Simulation summary

crystal	symmetry	system	method	result	experimental value
TaMoN	P4/nmm	F substituting for N, 1 in 8	DFT (PBE)	lattice parameter along the a axis 3.100 Å; lattice parameter c 7.936 Å; average bond length at the dopant site (6 nearest neighbors) 2.403 Å; change in cell volume per atom 1.941 %	-
PbSbO2Cl	Cmcm, orthorhombic	-	DFT (PBE)	lattice parameter along the a axis 5.690 Å; b 12.56 Å; lattice parameter c 5.516 Å; theoretical density 6.678 g/cm^3; average nearest-neighbor distance 2.422 Å; shortest interatomic distance d_min 2.131 Å	a = 5.603, b = 12.245, c = 5.448 Å (diffraction, on the paper's own axes), density = 7.05 g/cm³ (nadorite, single crystal, X-ray density)